First-principles data

Formula; Space group; Case; Functional; Remark; Result; experiment
Nb3CrSe6; P6322; -; PBE; -; magnetic moment per atom 0.30 μB per atom; -
SnSi2; Imma, orthorhombic; -; LDA; -; calculated VBM–CBM gap 0.00 eV; -
CaMgZn4As4; P2/m, monoclinic; shear strain of +1.5% between the [100] and [010] directions; HSE06; -; calculated VBM–CBM gap 0.76 eV; -
germanium selenide (GeSe); -; sheet, -1% in-plane biaxial strain; PET-OMat-S (machine-learned potential); "doubtful: it relaxed to a cell whose proportions differ from the given one's by over 8%; without LO-TO splitting"; highest phonon wavenumber at q = 0 (without LO–TO splitting) 230 1/cm; -
ZnTe; F-43m; -; B3LYP; -; calculated VBM–CBM gap 2.57 eV; band gap 2.3 eV (zincblende)
PbTi2ZrO6; P4/mmm; -; PBEsol; -; volume per atom 11.4 Å³/atom; -
ordered InP0.25As0.75; Pmm2, orthorhombic; -; PBEsol; -; volume per atom 27.5 Å³/atom; -
Tl3NbS2Se2; Fmm2; -1.2% biaxial strain in the (001) plane; HSE06@PBE; -; calculated lowest direct band-gap energy E_dir 2.299 eV; -
β-Mg3As2; P-3m1; -; SevenNet-l3i5+D3(BJ) (machine-learned potential); -; volume per atom 20.5 Å³/atom; Mg3As2 (Pn-3m): volume 22.70 Å³/atom (diffraction)
Ir3Ni5Ge2Si6; Pm, monoclinic; (001) plane strained biaxially by +2%; PBE; -; "maximum first-shell bond length around nickel 2.962 Å; out-of-plane strain ε_⊥ for the (001) orientation -2.188 %"; -
Sr2HfZrO6; P4/mmm; on the lattice of Ba2HfZrO6; r2SCAN; -; average electron effective mass 0.55 mₑ; -
SrGa2As2; P21/c; -3% biaxial strain in the (001) plane; PBEsol; -; "unit-cell parameter a 7.024 Å; unit cell dimension b 9.428 Å; cell parameter along the c axis 7.587 Å; mass density 5.497 g/cm³; mean nearest-neighbour (NN) spacing 2.600 Å; minimum distance from Sr to its nearest neighbors 3.101 Å"; unstrained SrGa2As2 (monoclinic, P2/m): density 5.175 g/cm³ (200 K, X-ray density)